First-principles data

r2SCAN predicts that Y2RhGa3 in Cm, #8 has an atomic volume of 20 A^3/atom.

r²SCAN+U+rVV10 gives TlCo2CrCl8 in R-3 an atomic volume of 23 A^3/atom.

r2SCAN gives MgPd8 in I4/mmm an atomic volume of 15 A^3/atom.

r2SCAN gives Ag3F4 in I-42d, #122 an atomic volume of 13 A^3/atom.

r²SCAN+U predicts that Sr8CuW3O18 in P-1, #2 has an atomic volume of 14 A^3/atom.

r2SCAN predicts that Mg2TiTaN4 in P2/m, #10 has an atomic volume of 10 A^3/atom.

r2SCAN predicts that Sr3Pd2P3 in Cmcm, #63 has an atomic volume of 23 A^3/atom.

r2SCAN gives TiSnSe2 in P-6m2, #187 an atomic volume of 24 A^3/atom.

r2SCAN predicts that BaIrAs2 in Cmcm, #63 has an atomic volume of 23 A^3/atom.

r2SCAN gives Mg6Ag5Sn in Immm, #71 an atomic volume of 19 A^3/atom.

r2SCAN predicts that ordered Hf1.5Zr0.5Co in Pmc21, #26 has an atomic volume of 18 A^3/atom.

r2SCAN gives Hf6MnSi2 in P-62m, #189 an atomic volume of 19 A^3/atom.

r²SCAN+rVV10 gives ScInSnF6 in P3m1 an atomic volume of 17 A^3/atom.

r2SCAN predicts that DyCoSn in Pnma, #62 has an atomic volume of 21 A^3/atom. As measured, DyCoSn (Pnma) has a volume of 20.26 Å³/atom (diffraction).

r2SCAN gives Mg16AuAl12 in Cm, #8 an atomic volume of 19 A^3/atom.

r2SCAN gives La4CTe in C2/c, #15 an atomic volume of 31 A^3/atom.